1. orthorhombic HfIrGe in Pnma, orthorhombic: r2SCAN meta-GGA V/N 16.4 Å3/atom
2. cubic SrIrP in P213, cubic: r2SCAN meta-GGA V/N 21.2 Å3/atom
3. orthorhombic Hf3Ni3Ga in Cmcm, orthorhombic: r2SCAN+rVV10 V/N 15.6 Å3/atom
4. K2CuP in Cmcm: r2SCAN meta-GGA V/N 26.1 Å3/atom
5. orthorhombic Ba2TiSnO6 in Amm2, orthorhombic: r2SCAN+rVV10 V/N 13.5 Å3/atom
6. cubic TlMnCl3: r2SCAN+rVV10 V/N 24.5 Å3/atom
7. rhombohedral YInO3 in R-3, rhombohedral: HSE06 hybrid DFT V/N 13.6 Å3/atom; vs experiment: YInO3 (P63cm): volume 13.86 Å³/atom (diffraction)
8. tetragonal CsCuZnS2 in I-4m2, tetragonal: r2SCAN+rVV10 V/N 21.9 Å3/atom